| crystal | symmetry | system | theory | remark | volume [Å³/atom] | lab value |
|---|---|---|---|---|---|---|
| RbAlF4 | P4/mbm | - | DFT (PBEsol) | - | 13.8 | volume 13.74 Å³/atom (diffraction) |
| VSe | P63/mmc | +2% biaxial strain in the (0001) plane | DFT (r2SCAN) | not the ground state | 19.8 | unstrained VSe (P63/mmc): volume 16.59 Å³/atom (diffraction) |